At the DFT (r2SCAN) level, Na2LaYO4 [C2/m] (-2% [100] uniaxial strain) shows a strain energy per atom of 1.756 meV atom⁻¹ and a stress along the uniaxial loading direction (positive for tension) of -1.867 GPa. At the DFT (PBE) level, InVO3 [R32] (remark: doubtful) shows a largest single-site spin moment (m_max) of 1.511 Bohr magnetons. At the DFT (r2SCAN) level, Ti2GaC MAX phase [P63/mmc] shows a ΔHf of -0.88 eV atom⁻¹. At the MS2 level, Ir2Ni2GeSi3 [Pm] shows a calculated band gap Eg of 0.00 eV. According to HSE06@PBE, Hf2GeSiO8 [I-4] has a calculated band gap Eg of 6.37 eV. At the DFT (PBE) level, Sc3AlN4 [Pm] shows a volume per atom of 12.8 A^3/atom. According to DFT (PBEsol), CdMnSSe [R3m] (remark: not the ground state) has an average Fermi velocity of 3.197 10⁵ m/s and a largest single-site spin moment (m_max) of 4.199 Bohr magnetons. At the DFT (PBEsol) level, Ni3Sn2Bi2 [C2/m] (+1.5% biaxial strain parallel to (001), zero out-of-plane strain) shows a density of states within about 0.2 eV of the Fermi energy of 0.482 states/eV per atom, a strain energy per atom of 5.446 meV atom⁻¹ and an average of the two in-plane principal stresses (tension taken as positive) of 3.043 GPa. Measurements on unstrained PbS (Fm-3m) find a highest zone-centre phonon of 65 cm⁻¹ (at 300 K). At the PET-OMat-S (machine-learned potential) level, B1 lead monosulfide (+1.5% isotropic strain within the (001) plane) (remark: without LO-TO splitting) shows a top zone-centre optical mode of 44 1/cm. At the SCAN level, cubic perovskite lead metastannate shows a conduction-band effective mass of 0.27 m_e. Measurements on Bi (R-3m) find a volume of 35.38 Å³/atom (diffraction). According to DFT (PBE), simple cubic elemental bismuth has a volume per atom of 35.2 A^3/atom. According to DFT (PBE), IrPt2NiSi4 [Pm] (-1.5% isotropic strain within the (100) plane) has a calculated band gap Eg of 0.00 eV.